Simulation summary

According to SevenNet-0+D3(BJ) (machine-learned potential), ordered Mg0.5Zn0.5Te [Pmn2_1] has a V/N of 30.5 Å^3/atom.
According to LDA, PbZrN2 [P3m1] (at 3 GPa) has a V/N of 18.0 Å^3/atom.
At the PBE+D3(BJ) level, In3PSb2 [I-4m2] (remark: without LO-TO splitting) shows a maximum zone-center phonon frequency (no LO-TO splitting) of 272 1/cm.
Measurements on Sb (Pm-3m) at ambient pressure find a volume of 31.55 Å³/atom (diffraction). According to LDA, simple cubic Sb (under an applied pressure of 1.5 GPa) has a V/N of 27.8 Å^3/atom.
According to HSE06@PBE, ordered Ge0.25Si0.75O2 [Pmmm] ((001)-plane biaxial strain: +2.4%) has a calculated minimum vertical band gap of 5.313 eV.
According to r²SCAN, Hf2SrBaO6 [P4/mmm] (+2% [010] uniaxial strain) has a V/N of 14.4 Å^3/atom.
At the PW91 level, ZrN [Fm-3m] (at the lattice parameters of NbN) (remark: doubtful) shows an electronic DOS g(E_F) of 0.305 states/eV per atom and a mean magnitude of the group velocity on the Fermi surface of 11.00 10⁵ m/s.
According to GW (G0W0 from PBE), LaZnKH6 [P3m1] has a calculated minimum vertical band gap of 3.461 eV.
When ZnS (F-43m) is measured, the bulk modulus is 77.1 GPa. At the PBEsol level, zinc-blende ZnS [F-43m] shows a bulk elastic modulus of 79 GPa.
At the SevenNet-0 (machine-learned potential) level, GdScFe4 [F-43m] shows a V/N of 15.2 Å^3/atom.
At the revPBE+D3(BJ) level, NaInSe2 [R-3m] (+1.2% uniaxial strain along [1-100]) shows a minimum optical phonon frequency ω_min at the Γ point (imaginary modes negative) of 101.5 1/cm.
According to PBEsol, Hf5As5O2 [C2/m] has a near-Fermi-level density of states (DOS, window half-width ≈ 0.4 eV) of 0.433 states/eV per atom.
At the PBEsol level, Ga3AsP2O12 [C2] ((100)-plane biaxial strain: -0.8%) shows a static dielectric constant ε_0 of 6.1.
According to TPSS, Cu4AgNi [Pm] has a near-Fermi-level density of states (DOS, window half-width ≈ 0.2 eV) of 0.376 states/eV per atom.
As measured, unstrained SiO2 (α-quartz, P3121) has a = 4.914, c = 5.406 Å (300 K). As measured, unstrained SiO2 (β-quartz (low-temperature form, trigonal), P3121) has a density of 2.65 g/cm³ (293 K). According to PBEsol, α-quartz SiO2 [P3_121] ((0001)-plane biaxial strain: -2%) has a unit-cell parameter a of 4.859 Å, a cell length c of 5.473 Å, a ρ_calc of 2.674 g/cc, a mean NN distance of 1.620 Å, a smallest first-neighbour distance of oxygen of 1.620 Å and a distance from O to its farthest first-shell neighbor of 1.625 Å.
At the RPBE+D3 level, ordered Ga0.5Al0.5N [P3m1] (ordered P3m1 structure with 38% unlike-atom pairs) (remark: doubtful: it includes the strain energy of another functional's geometry) shows an energy relative to the P3m1 ordering with 25% unlike pairs of 0.079 meV/atom.
At the HSE06@PBE level, Ge2SbAsTe5 [P3m1] (+1.5% biaxial strain in the (0001) plane) (remark: doubtful: the step to a band edge, which was taken from another method's bands, may not hold here) shows a calculated E_g of 0.37 eV.
At the revPBE level, AuPt [P-6m2] shows a near-Fermi-level density of states (DOS, window half-width ≈ 0.2 eV) of 0.496 states/eV per atom and a mean magnitude of the group velocity on the Fermi surface of 7.384 10⁵ m/s.
At the PBE level, NbZr2N3 [P-3m1] ((11-20)-plane biaxial strain: +1.2%) shows a calculated E_g of 0.00 eV.
According to PET-OMat-S (machine-learned potential), CuCdS2 [R3m] has a V/N of 21.5 Å^3/atom.
At the PBEsol level, GaSrGeH [P3m1] (remark: doubtful: it includes the strain energy of another functional's geometry) shows an E_f of -0.53 eV atom⁻¹.
According to PBEsol, WTaTe4 [P-6m2] (+1.5% biaxial strain in the (0001) plane) has a near-Fermi-level density of states (DOS, window half-width ≈ 0.2 eV) of 0.510 states/eV per atom.
At the PBE level, Al8CuNiIr2 [C222] shows an E_f of -0.49 eV atom⁻¹.
According to PET-OMat-S (machine-learned potential), NiPtCo2Si4 [Pm] ((010)-plane biaxial strain: +1%) has a V/N of 12.8 Å^3/atom.